Computed values

## hexagonal As1 Fe2 I1 (11-20) surface [No. 187], 3.7 Å film
DFT (PBEsol) results
vacuum work function: 4.25 eV

## fluorite-type cobalt disilicide, neutral nitrogen interstitial, 48-atom cell, from the pure elements
DFT (PBEsol) results
energy of formation: 1.77 eV

## trigonal In1 N3 Sc1 Y1 [No. 156]
MACE-MPA-0+D3(BJ) (machine-learned potential) results
heat of formation: -1.25 eV per atom

## rhombohedral Al1 Ga1 In2 O6 [No. 146], neutral indium on the aluminum site, 40-atom cell
DFT (PBE) results
average nearest-neighbor outward relaxation at the defect site: 0.173 Å
largest displacement of a host atom: 0.214 Å

## rhombohedral Al1 Ga1 P2 (11-20) surface [No. 160], 7.7 Å film
r2SCAN+D3(BJ) results
remark: doubtful: it includes the strain energy of another functional's geometry
surface energy: 1.12 J m-2

## tetragonal Pb3 Sr2 (100) surface [No. 127], 12.6 Å film
DFT (PBE) results
surface energy: 0.47 J m-2

## orthorhombic Nb1 O8 Sc2 Ta1 (001) surface [No. 71], 10.3 Å film
r2SCAN meta-GGA results
ionisation energy: 7.32 eV

## cubic Al2 Ir1 Mg1 [No. 225], silver-for-magnesium substitution, 1 in 8
DFT (PBE) results
a-axis length: 6.216 Å
mean distance between the dopant and its 8 nearest neighbours: 2.663 Å
volumetric strain based on volume per atom: 0.124 %

## theta-alumina, neutral oxygen vacancy (site 1 of 3), 30-atom cell, Al-rich
SevenNet-0 (machine-learned potential) results
energy of formation: 2.33 eV

## MnP-type nickel monosilicide (100) surface, 7.7 Å film
r2SCAN+rVV10 results
vacuum work function: 4.96 eV
experimental value: NiSi (Pnma): work function = 4.84 eV

## rhombohedral Mg1 Pb1 Se1 Te1 (11-20) surface [No. 160], 4.3 Å film
HSE06 hybrid DFT results
electron affinity χ: 3.12 eV

## rhombohedral Mo1 Re3 S4 Te4 [No. 160], bismuth-for-molybdenum substitution, 1 in 4
r2SCAN meta-GGA results
average DOS within approximately ±0.4 eV of the Fermi level: 0.282 states/eV per atom

## tetragonal Al2 Ga1 In1 N4 [No. 111], neutral nitrogen vacancy, 32-atom cell
DFT (PBEsol) results
theoretical width of the largest electronic gap close to EF: 2.373 eV
theoretical electronic gap between occupied and empty levels: 0.000 eV

## monoclinic Co2 Ge1 Ni2 Si1 [No. 6], platinum-for-nickel substitution (next to 5 Co, 2 Ge, 3 Ni and 3 Si), 25% Pt
r2SCAN meta-GGA results
average DOS within approximately ±0.4 eV of the Fermi level: 0.481 states/eV per atom
DOS spin polarization near EF: -29.73 %
total spin moment per cell: 4.582 μB
largest on-site spin moment: 1.403 μB

## triclinic Ge1 O12 S4 Si1 [No. 2]
r2SCAN meta-GGA results
conduction-band effective mass: 0.94 m_0

## tetragonal Ge1 Te1 Zr1 (100) surface [No. 129], 11.6 Å film
SevenNet-0 (machine-learned potential) results
surface energy: 1.02 J m-2

## monoclinic Al2 N5 Sc3 [No. 12], strontium-for-scandium substitution (site 2 of 2), 1 in 9
DFT (PBEsol) results
ΔE_sub: 5.71 eV

## orthorhombic Nb1 Si6 Ta2 [No. 21], neutral tantalum vacancy, 36-atom cell
RPBE results
average DOS within approximately ±0.4 eV of the Fermi level: 0.295 states/eV per atom

## TaVN [P4/nmm]
PET-OMat-S (machine-learned potential) results
G_VRH: 130.5 GPa
Young's modulus (Voigt–Reuss–Hill average): 337.1 GPa
C11: 452.8 GPa
C12: 215.8 GPa
C13: 161.6 GPa
C33: 444.5 GPa

## Br2 Cl1 Cr1, 2D slab
r2SCAN meta-GGA results
largest on-site spin moment: 2.802 μB

## Cs2InAlBrCl5 [I4mm]
DFT (PBE) results
remark: doubtful
reciprocal of the direction-averaged inverse hole effective mass: 1.116 m_0

## monoclinic Hf1 S8 V2 Zr1 [No. 12]
PBE+D3(BJ) results
mean bond length at the Hf site for 6-fold coordination: 2.505 Å
mean bond length at the Zr site for 6-fold coordination: 2.523 Å

## MoSeTe [P-3m1], sheet, 2 layers
rev-vdW-DF2 results
ionisation energy: 5.67 eV

## trigonal Se3 Ta1 Te1 W1 [No. 156], neutral tellurium on the tantalum site, 24-atom cell
rVV10 results
remark: doubtful
average DOS within approximately ±0.4 eV of the Fermi level: 0.283 states/eV per atom

## monoclinic Al5 As2 Ga1 P4 [No. 6]
DFT (PBE) results
mass density: 3.048 g/cm³
mean NN distance: 2.398 Å
a-axis length: 5.575 Å
lattice parameter b: 3.947 Å
lattice parameter c: 11.84 Å
conventional unit cell angle β: 90.01 degrees

## NbW [Cmme], (010) surface, 9.2 Å film
DFT (PBE) results
surface energy: 2.69 J m-2

## HfO2 [Pca21], (100) surface, 10.6 Å film
PW91 results
ionisation energy: 7.10 eV

## monoclinic Al2 Ga2 N1 P1 Sb2 [No. 3]
DFT (PBEsol) results
heat of formation: -0.14 eV per atom

## 3R-tungsten disulfide, 2D slab, 2 layers
optB88-vdW results
remark: doubtful
ionisation energy: 5.43 eV
experimental value: WS2 (R3m): ionisation energy = 5.74 eV (film, 1 layer)

## trigonal Ca2 Cl1 Sb1 (11-20) surface [No. 156], 11.4 Å film
HSE06@PBE results
theoretical minimum vertical band gap: 1.878 eV

## TiSiC2 [P63mc], (11-20) surface, 6.3 Å film
DFT (PBEsol) results
electron affinity χ: 3.53 eV

## ScGaO3 [C2/m]
DFT (PBE) results
G_VRH: 64.66 GPa
Young's modulus (Voigt–Reuss–Hill average): 168.6 GPa
Poisson's ratio (Hill): 0.304
longitudinal sound velocity vl (polycrystalline): 7.193 km s⁻¹
transverse wave speed cT in a polycrystalline solid: 3.819 km s⁻¹